First-principles data

intermetallic TaRh6Pt5 (Cmmm, no. 65) / r2SCAN / n(Ta 5d) per atom summed over filled states: 3.7 / EF-referenced center of mass of the occupied Ta 5d partial DOS: -3.56 eV / n(Rh 4d) per atom summed over filled states: 8.2 / EF-referenced center of mass of the occupied Rh 4d partial DOS: -2.81 eV / n(Pt 5d) per atom summed over filled states: 8.8 / EF-referenced center of mass of the occupied Pt 5d partial DOS: -3.82 eV
Li2MnCrO4 (C2/c) / r²SCAN+U / spacing between the uppermost valence band and the next one of like spin: 0.46 eV
thallium yttrium indium sulfide (Tl4Y3InS8) (R-3m, no. 166) / r²SCAN+rVV10 / average net Bader charge per Tl atom: 0.61 e / average net Bader charge per Y atom: 2.02 e / average net Bader charge per In atom: 1.44 e / average net Bader charge per S atom: -1.24 e
Ag2CuSe4Si (I-4, no. 82) / r2SCAN / EF-referenced center of mass of the occupied Se 4p partial DOS: -3.10 eV
Ti3PdO (Cmcm) / r2SCAN / average volume per atom: 14 Å3/atom
Ni2Al2Si (P-3m1) / r2SCAN / ε2 at 0.5 eV excluding the intraband (Drude) term: 11 / ε2 at 0.75 eV excluding the intraband (Drude) term: 13 / ε2 at 1 eV excluding the intraband (Drude) term: 13 / ε2 at 1.25 eV excluding the intraband (Drude) term: 13 / ε2 at 1.5 eV excluding the intraband (Drude) term: 13 / ε2 at 2 eV excluding the intraband (Drude) term: 16
lanthanum nickel palladium germanide (LaNiPdGe2) (I-4m2, no. 119) / r2SCAN / optical reflectivity R at 450 nm: 42 % / optical reflectivity R at 550 nm: 44 % / optical reflectivity R at 633 nm: 40 % / optical reflectivity R at 650 nm: 39 %
cesium lithium zinc chloride (CsLiZn2Cl6) (C2/c, no. 15) / HSE06 / calculated Eg (direct): 5.61 eV / calculated fundamental gap including spin–orbit effects: 5.61 eV
intermetallic Ca5In2Bi6 (Pbam, no. 55) / r²SCAN+rVV10 / EFG Vzz (In): 5.72 ×10²¹ V/m² / quadrupole asymmetry parameter for indium: 0.27 / magnitude of e²qQ/h at the In site: 107 MHz / frequency of the uppermost In NQR line: 17.7 MHz
Ba3U2O7 (C2) / r²SCAN+U / magnetization M: 0.3 μ_B/atom
barium yttrium molybdenum oxide (Ba2YMoO6) (P21/c, no. 14) / r²SCAN+U / EFG Vzz (Mo): 8.48 ×10²¹ V/m² / quadrupole asymmetry parameter for molybdenum: 0.09 / magnitude of e²qQ/h at the Mo site: 4.51 MHz / frequency of the uppermost Mo NQR line: 1.35 MHz
Remeika phase Rh4Sm3Sn13 / r2SCAN / dNN(Rh–Sn): 2.66 Å / NN Sn–Sn separation: 2.98 Å / dNN(Sm–Sn): 3.41 Å
barium iron titanium oxide (Ba3Fe2TiO9) (P63mc, no. 186) / r²SCAN+U shifted to the HSE06 gap / refractive index in the long-wavelength limit: 2.53 / ε∞: 6.40 / refractive index at 589 nm: 3.30 / Δn (long-wavelength limit): 0.024 / Δn(589 nm): 0.307 / direct absorption onset at α = 1 μm⁻¹: 2.02 eV
lead rhenium fluoride (Pb2ReF8) (P-1, no. 2) / r²SCAN+rVV10 / formation energy: -2.5 eV/atom
rubidium potassium iridium oxide (Rb2K2IrO4) (C2/m, no. 12) / r2SCAN / spacing between the uppermost valence band and the next one of like spin: 0.51 eV
intermetallic Au8Al3 (R-3c, no. 167) / r2SCAN / dNN(Au–Al): 2.59 Å
bismuth iridium selenide (BiIrSe) (P213, no. 198) / r2SCAN / Bader volume averaged over Bi sites: 22.4 Å³ / Bader volume averaged over Ir sites: 20.4 Å³ / Bader volume averaged over Se sites: 21.0 Å³
hafnium oxide (Hf6O) (P-31m, no. 162) / r2SCAN / dNN(Hf–O): 2.26 Å
KNaNbO5Sm (P4/nmm, no. 129) / r2SCAN / bulk modulus B0: 86 GPa
Sr2InTaO6 (Fm-3m) / r2SCAN / EFG Vzz (Sr): 0.00 ×10²¹ V/m² / EFG Vzz (In): 0.00 ×10²¹ V/m² / EFG Vzz (Ta): 0.00 ×10²¹ V/m² / EFG Vzz (O): 2.36 ×10²¹ V/m² / quadrupole asymmetry parameter for oxygen: 0.00 / magnitude of e²qQ/h at the O site: 1.46 MHz
intermetallic MgAu3Al2 (P4/mmm, no. 123) / r2SCAN / elastic constant C11: 130 GPa / elastic constant C12: 110 GPa / elastic constant C13: 111 GPa / elastic constant C33: 135 GPa / elastic constant C44: 46.3 GPa / elastic constant C66: 37.2 GPa
manganese palladium oxide (MnPd3O8) (R-3m, no. 166) / r2SCAN / m* of holes parallel to the (001) plane: 10 m0 / mh* along c: 18 m0
intermetallic Cr2MnCo (Pmmm, no. 47) / r2SCAN / density of states at the Fermi level: 0.46 per eV per atom
cubic BiNa3 / HSE06 / calculated Eg (direct): 0.18 eV / calculated fundamental gap including spin–orbit effects: 0.00 eV [lab value: BiNa3 (bilayer (two triple layers), (001) oriented, P63/mmc): band gap = 0.41 eV (few layers, film, 2 layers, 5 K, scanning tunnelling spectroscopy); BiNa3 (monolayer (single triple layer), (001) oriented, P63/mmc): band gap = 0.44 eV (monolayer, film, 5 K, scanning tunnelling spectroscopy)]